Calculated properties

MS2 predicts that BrO6RhSr [P312, #149] has a ΔE_f of -1.0 eV atom⁻¹.
evGW0@r²SCAN gives Al2SeTe [P-6m2, #187] a theoretical direct band gap of 2.714 eV.
HSE03 gives HfZrIr2Co2In2 [P-4m2] (-2.4% biaxial strain in the (001) plane, other dimensions held) a theoretical band gap E_g of 0.0 eV.
PET-OMAD-S (machine-learned potential) predicts that Cu2In12LaSr [I4/mmm, #139] has a bulk modulus B_0 of 49 GPa.
r2SCAN predicts that Cu2Si4VZr [P4mm, #99] has a cell volume per atom of 14 Å³ per atom.
r2SCAN gives Ge2Pt3SiTi3 [Imm2, #44] a ΔE_f of -1.0 eV atom⁻¹.
N12 predicts that IrO6RbSb [P312, #149] (+1.8% [11-20]/[0001] shear strain) has a magnetic moment per atom of 0.3 μB per atom.
PET-MAD-S 1.6 (machine-learned potential) predicts that CdHgSeTe [P4/nmm] has a bulk modulus B_0 of 51 GPa.
r2SCAN gives ScGe3O6H3 [R3m] (at 1.5 GPa) a cell volume per atom of 13 Å³ per atom.
HSEsol predicts that CN2Pb [P63/mmc, #194] has a theoretical direct band gap of 2.873 eV.
TPSSh gives antiperovskite OSnSr3 [Pm-3m, #221] a theoretical band gap E_g of 0.0 eV.
PBEsol gives LaYScAlO6 [R3] a bulk modulus B_0 of 168 GPa.
SevenNet-l3i5 (machine-learned potential) gives B2 RuTi a cell volume per atom of 15 Å³ per atom. Experiment gives it a volume of 14.47 Å³/atom (diffraction).
SevenNet-l3i5 (machine-learned potential) predicts that Zr6CuSn [Pm-3] (+1% uniaxial strain along [111]) has a cell volume per atom of 21 Å³ per atom.
HSE06@PBE predicts that Ag3AsO3 [R3c, #161] has a theoretical band gap E_g of 2.8 eV.
r2SCAN predicts that Rh5Pt [P-62m] (on the lattice of Pd5Pt) has a bulk modulus B_0 of 189 GPa.
MEAM (force field) predicts that fct CoPt (+2.25% [100]/[001] shear strain) has an energy difference ΔE with respect to the unstrained lattice of 2.476 meV/atom and a tangential stress of 2.612 GPa.
PBEsol predicts that rock-salt InN [Fm-3m, #225] has a cell volume per atom of 13 Å³ per atom. Experiment gives InN (P63mc) a volume of 15.39 Å³/atom (diffraction).
r2SCAN predicts that HgMgPt3Si [R3m, #160] has a mass per unit volume of 14.10 g/cm3, an average nearest-neighbour interatomic distance of 2.568 Å, a lattice parameter a of 5.501 Å, a c-axis lattice parameter of 11.30 Å and an average nearest-neighbor distance at the 16-coordinate Hg site of 3.093 Å.
PBEsol gives La2NiO4 [Cmce] (remark: doubtful: it relaxed to a cell whose proportions differ from the given one's by over 8%) a ΔE_f of -2.7 eV atom⁻¹.
HSEsol gives PdRu [P-3m1, #164] a density of states within about 0.2 eV of the Fermi energy of 0.918 states/eV per atom.
r2SCAN predicts that MnPt12Ti3 [Im-3m, #229] has an elastic constant C44 of 139.3 GPa, a largest local magnetic moment (spin contribution) of 4.324 μB, a Voigt-Reuss-Hill Poisson ratio ν_VRH of 0.307, a longitudinal sound speed in the polycrystalline material of 4.761 km s⁻¹, a S-wave velocity of the polycrystalline material of 2.512 km s⁻¹ and a θ_D from elastic constants of 338.8 K.
HSE06 gives tetragonal zircon BiVO4 [I41/amd] (-1.6% biaxial strain in the (100) plane) a c-axis lattice parameter of 6.316 Å, a mass per unit volume of 6.402 g/cm3, an average nearest-neighbour interatomic distance of 1.806 Å, a min. V–1NN distance of 1.698 Å, a maximum first-shell V–neighbour separation r_max of 1.699 Å and a (100) out-of-plane strain of 1.145 %. Experiment gives unstrained BiVO4 (dreyerite, I41/amd) a density of 6.25 g/cm³ (X-ray). Experiment gives unstrained BiVO4 (dreyerite, zircon type, I41/amd) a = 7.303, c = 6.458 Å.
rev-vdW-DF2 gives 4Hb-S2Ta (uniaxial strain ε = +3% along [1-100]) a theoretical band gap E_g of 0.0 eV.
SCAN+rVV10 predicts that Pb2HgS2Br2 [C2/m] (on the lattice of Pb2HgS2I2) has a theoretical direct band gap of 2.550 eV.
r²SCAN+D3(BJ) predicts that W2N3 [P63/mmc] (+2.4% uniaxial strain along [0001]) has a cell volume per atom of 11 Å³ per atom.
OFR2 gives Al2B2P3Sb [P3m1, #156] a theoretical band gap E_g of 0.0 eV.
vdW-DF-cx gives N3Pb3V [Cmcm, #63] a density of states within about 0.4 eV of the Fermi energy of 0.314 states/eV per atom.
LDA gives Sc2Se3 [Fddd, #70] an orientationally averaged effective hole mass (harmonic average) of 0.311 m0.
HSEsol gives F3Lu [P63/m, #176] a cell volume per atom of 12 Å³ per atom.
PBEsol predicts that Zr6GeSb [Pm-3] has a lowest zone-center optical phonon frequency (negative if imaginary) of 87.32 cm-1.
PBEsol predicts that Ge2NiPtZr2 [R3m, #160] has an average electron effective mass of 1.31 m0.